We ran r²SCAN+rVV10 on Sr2Cr3As2O2 [I4/mmm] and found that its maximum on-site magnetic moment is 3.11 μB, its volume magnetization μ_0M is 0.00 T, its absolute spin polarisation at the Fermi level is 0.00 % and its E(lowest non-FM order) − E(FM) is -212 meV per magnetic atom. Experimentally, it has an ordered moment of 3.34 μB (for Cr, neutron powder diffraction).
We ran r²SCAN+rVV10 on Gd3GaO6 [Cmc21] (remark: the magnetic order is undecided) and found that its maximum on-site magnetic moment is 6.86 μB, its volume magnetization μ_0M is 0.00 T and its E(lowest non-FM order) − E(FM) is -4 meV per magnetic atom.
We ran r²SCAN+rVV10 on Ce4Te3 [I-43d] and found that its maximum on-site magnetic moment is 1.34 μB, its volume magnetization μ_0M is 0.00 T, its absolute spin polarisation at the Fermi level is 0.00 % and its E(lowest non-FM order) − E(FM) is -39 meV per magnetic atom.
When GdPtIn2 [Cmcm] is calculated with DFT-r2SCAN (remark: the magnetic order is undecided), the maximum on-site magnetic moment is 7.12 μB, the volume magnetization μ_0M is 0.95 T, the absolute spin polarisation at the Fermi level is 34 % and the E(lowest non-FM order) − E(FM) is 2 meV per magnetic atom.
When Ba8AgGa2 [C2/m] is calculated with r²SCAN+rVV10 (remark: the magnetic order is undecided), the maximum on-site magnetic moment is 0.05 μB, the volume magnetization μ_0M is 0.01 T and the absolute spin polarisation at the Fermi level is 12 %.
We ran DFT-r2SCAN on Mn3Ga2Al2 [P4/mmm] and found that its maximum on-site magnetic moment is 3.19 μB, its volume magnetization μ_0M is 0.00 T, its absolute spin polarisation at the Fermi level is 0.00 % and its E(lowest non-FM order) − E(FM) is -32 meV per magnetic atom.
When In7SnV8O28 [C2] is calculated with r²SCAN+U (remark: the magnetic order is undecided), the maximum on-site magnetic moment is 1.25 μB, the volume magnetization μ_0M is 0.02 T, the absolute spin polarisation at the Fermi level is 100 % and the E(lowest non-FM order) − E(FM) is -2 meV per magnetic atom.
We ran DFT-r2SCAN on Mn2Zn5Ga [Pbam] and found that its maximum on-site magnetic moment is 3.51 μB, its volume magnetization μ_0M is 0.00 T, its absolute spin polarisation at the Fermi level is 0.00 % and its E(lowest non-FM order) − E(FM) is -15 meV per magnetic atom.
When Fe4Co [I4/mmm] is calculated with DFT-r2SCAN, the maximum on-site magnetic moment is 2.90 μB, the volume magnetization μ_0M is 2.52 T, the absolute spin polarisation at the Fermi level is 38 % and the E(lowest non-FM order) − E(FM) is 150 meV per magnetic atom.
We ran r²SCAN+U on NdCoB5O10 [P21/c] (remark: 4f moments left out; the magnetic order is undecided) and found that its maximum on-site magnetic moment is 2.63 μB, its volume magnetization μ_0M is 0.22 T and its E(lowest non-FM order) − E(FM) is 0.0 meV per magnetic atom.
When VCoSi [Pnma] is calculated with DFT-r2SCAN, the maximum on-site magnetic moment is 1.05 μB, the volume magnetization μ_0M is 0.00 T and the E(lowest non-FM order) − E(FM) is -29 meV per magnetic atom.
We ran DFT-r2SCAN on ScFeAl [Amm2] and found that its maximum on-site magnetic moment is 2.53 μB, its volume magnetization μ_0M is 0.41 T, its absolute spin polarisation at the Fermi level is 16 % and its E(lowest non-FM order) − E(FM) is 4 meV per magnetic atom.
When NpNi4As2 [P42/mnm] is calculated with DFT-r2SCAN, the maximum on-site magnetic moment is 3.49 μB, the volume magnetization μ_0M is 0.00 T, the absolute spin polarisation at the Fermi level is 0.00 % and the E(lowest non-FM order) − E(FM) is -30 meV per magnetic atom.
When MnFe4Al [P-1] is calculated with DFT-r2SCAN, the maximum on-site magnetic moment is 3.38 μB, the volume magnetization μ_0M is 2.12 T, the absolute spin polarisation at the Fermi level is 38 % and the E(lowest non-FM order) − E(FM) is 56 meV per magnetic atom.
We ran r²SCAN+rVV10 on Sr2ErMoO6 [P21/c] (remark: 4f moments left out; the magnetic order is undecided) and found that its maximum on-site magnetic moment is 0.51 μB, its volume magnetization μ_0M is 0.09 T and its E(lowest non-FM order) − E(FM) is 2 meV per magnetic atom.
We ran DFT-r2SCAN on PaFeAl [P-62m] and found that its maximum on-site magnetic moment is 1.75 μB, its volume magnetization μ_0M is 0.10 T, its absolute spin polarisation at the Fermi level is 1 % and its E(lowest non-FM order) − E(FM) is 19 meV per magnetic atom.
When Fe5Ni4 [I4/mmm] is calculated with DFT-r2SCAN, the maximum on-site magnetic moment is 2.95 μB, the volume magnetization μ_0M is 1.94 T, the absolute spin polarisation at the Fermi level is 59 % and the E(lowest non-FM order) − E(FM) is 34 meV per magnetic atom.
When Ga8ZrGe3Br32 [C2/m] is calculated with HSE06+D3 (remark: the magnetic order is undecided), the maximum on-site magnetic moment is 1.02 μB and the volume magnetization μ_0M is 0.02 T.
When WCr [Cmmm] is calculated with DFT-r2SCAN, the maximum on-site magnetic moment is 1.92 μB, the volume magnetization μ_0M is 0.00 T, the absolute spin polarisation at the Fermi level is 0.00 % and the E(lowest non-FM order) − E(FM) is -158 meV per magnetic atom.
When Ta2Fe3Ge [P63/mmc] is calculated with r²SCAN+rVV10, the maximum on-site magnetic moment is 2.24 μB, the volume magnetization μ_0M is 0.00 T, the absolute spin polarisation at the Fermi level is 0.00 % and the E(lowest non-FM order) − E(FM) is -16 meV per magnetic atom.
When BiNiO4 [I41md] is calculated with DFT-HSE06, the maximum on-site magnetic moment is 1.00 μB, the volume magnetization μ_0M is 0.17 T and the E(lowest non-FM order) − E(FM) is 12 meV per magnetic atom.
We ran r²SCAN+rVV10 on LiMn(CO3)2 [P-1] and found that its maximum on-site magnetic moment is 3.34 μB, its volume magnetization μ_0M is 0.00 T and its E(lowest non-FM order) − E(FM) is -10 meV per magnetic atom.
When TiFePt2 [P4/mmm] is calculated with DFT-r2SCAN, the maximum on-site magnetic moment is 2.86 μB, the volume magnetization μ_0M is 0.40 T, the absolute spin polarisation at the Fermi level is 53 % and the E(lowest non-FM order) − E(FM) is 85 meV per magnetic atom.
When ScZr2Sb [I-4] is calculated with r²SCAN+rVV10 (remark: the magnetic order is undecided), the maximum on-site magnetic moment is 0.21 μB, the volume magnetization μ_0M is 0.07 T, the absolute spin polarisation at the Fermi level is 28 % and the E(lowest non-FM order) − E(FM) is 1 meV per magnetic atom.